Simulation summary

Compound & Space group & Case & experimental value & Method & Remark & Result \\
\hline
GaAu$_2$RuSc$_4$ & R$\bar{3}$m, No. 166 & - & - & MACE-MPA-0 (machine-learned potential) & - & volume 18.7 Å³/atom \\
In$_3$AuCo$_2$Ni$_4$ & Pm, No. 6 & - & - & HSE06 & doubtful & volume 16.2 Å³/atom \\
CH$_6$BF$_4$N$_3$ & R3m, No. 160 & - & - & HISS & doubtful & hole mass (harmonic mean over directions) 3.980 m_e \\
ThSi2-type BaGe$_2$ & - & - & density = 5.6 g/cm³ (alpha-ThSi2 type, high-pressure phase, measured density), a = 4.755, c = 14.731 Å (diffraction) & r2SCAN & - & density 5.552 g/cm³; mean distance to the nearest neighbour 2.775 Å; lattice constant a 4.794 Å; lattice constant c 14.71 Å; mean distance from the Ge site to its first shell of neighbours 2.447 Å \\
Nb10Pb7 & P-31m & -0.8% biaxial strain in the (0001) plane & - & HSE06 & - & theoretical band gap 0.00 eV \\
SnZn$_2$Au & P4/mmm, No. 123 & on the lattice of AuZn2Ag & - & PBEsol & - & density of states within about 0.2 eV of the Fermi level 0.324 states/eV per atom; elastic constant C11 184.9 GPa; elastic constant C12 200.3 GPa; elastic constant C13 185.5 GPa; elastic constant C33 165.3 GPa; elastic constant C44 5.13 GPa \\
rock-salt ZrN & Fm$\bar{3}$m, No. 225 & - & formation enthalpy = -87 kcal/mol (298 K) & WC & doubtful: it includes the strain energy of another functional's geometry & formation energy -2.17 eV/atom \\
orthorhombic Re$_2$U & - & - & - & rev-vdW-DF2 & - & density of states within about 0.4 eV of the Fermi level 1.643 states/eV per atom \\
ordered HfSSe$_{0.75}$Te$_{0.25}$ & P3m1, No. 156 & - & - & rev-vdW-DF2 & - & formation energy -1.46 eV/atom \\
NiCu$_5$Co$_4$ & P2/m, No. 10 & - & - & PET-OMat-S (machine-learned potential) & - & volume 11.4 Å³/atom \\
Sc$_3$SbIn$_2$F$_{14}$ & Imm2, No. 44 & - & - & HSE06 & - & onset of strong absorption (10 per μm) 5.544 eV; reflectance at 589 nm 6.890 %; refractive index at 589 nm 1.712; extinction coefficient at 589 nm 0.000; refractive index at 193 nm 2.035; extinction coefficient at 193 nm 0.947 \\
C$_8$H$_4$Cl$_2$O$_2$ & C2/c, No. 15 & - & - & HSE06+D3(BJ) & - & theoretical smallest direct gap 5.056 eV \\
alpha-quartz SiO$_2$ & P3$_2$21, No. 154 & - & volume = 12.62 Å³/atom (diffraction) & LAK & - & volume 12.5 Å³/atom \\
ordered In$_{0.25}$Al$_{0.75}$P$_{0.25}$As$_{0.75}$ & P3m1, No. 156 & - & - & r2SCAN & - & bulk modulus 74 GPa \\
tetragonal Ba2MnWO6 (barium manganese tungsten oxide) & I4/mmm & - & - & r2SCAN & not the ground state & formation energy -2.80 eV/atom \\
Bi$_2$AgS$_3$Cl & P2$_1$/m, No. 11 & +1% biaxial strain in the (001) plane & - & rSCAN & - & theoretical smallest direct gap 1.410 eV \\
B2 RhFe & - & - & Young's modulus = 170 GPa (measured Young's modulus) & PBEsol & - & density of states within about 0.2 eV of the Fermi level 1.068 states/eV per atom; mean Fermi velocity 3.098 10⁵ m/s; spin polarisation near the Fermi level -77.82 %; shear modulus (Hill average) 87.17 GPa; Young's modulus (Hill average) 231.5 GPa; elastic constant C11 292.9 GPa \\
Fe$_2$TeS$_6$ & P4$_2$/mnm, No. 136 & - & - & LDA & - & magnetic moment 0.50 μB/atom \\
Na2YSbTe4 & P2/m & - & - & N12-SX & - & theoretical smallest direct gap 1.762 eV; hole mass (harmonic mean over directions) 0.294 m_e \\
Cu$_5$La & F$\bar{4}$3m, No. 216 & - & Cu5La (Haucke compound, P6/mmm): Debye temperature = 258.9 K (polycrystal, calorimetric, low-temperature calorimetry) & PET-OMAD-S (machine-learned potential) & - & longitudinal speed of sound in a polycrystal 4.169 km/s; transverse speed of sound in a polycrystal 1.954 km/s; elastic Debye temperature 266.4 K \\
PtNi$_4$Ti$_5$ & P4/mmm, No. 123 & - & - & EAM (force field) & doubtful: it relaxed to a cell whose proportions differ from the given one's by over 8% & shear modulus (Hill average) 35.55 GPa; Young's modulus (Hill average) 97.86 GPa; elastic constant C11 143.3 GPa; elastic constant C12 121.0 GPa; elastic constant C13 129.5 GPa; elastic constant C33 144.6 GPa \\
RhIrMoTa & Pmmm, No. 47 & on the lattice of WMoIrRh & - & LDA & doubtful & mean Fermi velocity 5.907 10⁵ m/s \\
Pb3CdSSe3 & P4mm & +1% biaxial strain in the (001) plane, other dimensions held & - & vdW-DF2 & doubtful: the gap is so narrow that the bands may be crossed or inverted & theoretical smallest direct gap 0.698 eV \\
ordered Mg$_{0.4}$Cd$_{0.6}$S$_{0.4}$Te$_{0.6}$ & R3m, No. 160 & - & - & MACE-MPA-0 (machine-learned potential) & - & bulk modulus 39 GPa \\
SnIn$_2$ZnN$_4$ & Pm, No. 6 & on the lattice of ZnGa2SnN4 & - & r2SCAN & - & bulk modulus 274 GPa \\
K3TaSe3Te & Cmc21 & - & - & MN15-L & - & theoretical band gap 1.86 eV \\
Hf$_2$TiS$_5$Se & Cm, No. 8 & - & - & HSE06+D3 & - & mean distance from the Hf site to its 6 nearest neighbours 2.533 Å \\
Cd$_3$Ag$_2$Au$_4$ & C2/m, No. 12 & - & - & optB88-vdW & - & theoretical band gap 0.00 eV \\
ScGaNb2O8 & P-1 & +4.5% biaxial strain in the (010) plane, other dimensions held & - & HSE06 & - & theoretical smallest direct gap 4.367 eV \\
Al$_5$NAs$_2$Sb$_2$ & R3m, No. 160 & on the lattice of Ga5NAs2Sb2 & - & MS1 & - & density of states within about 0.2 eV of the Fermi level 0.093 states/eV per atom \\
ordered MgS$_{0.125}$Se$_{0.875}$ & P3m1, No. 156 & - & - & revPBE0 & - & theoretical smallest direct gap 4.516 eV \\
Hg$_3$Sc$_2$Sb$_4$ & P$\bar{4}$3m, No. 215 & +3.6% uniaxial strain along [110], other dimensions held & - & PBEsol & doubtful: the gap is so narrow that the bands may be inverted & electron effective mass 0.09 m_e \\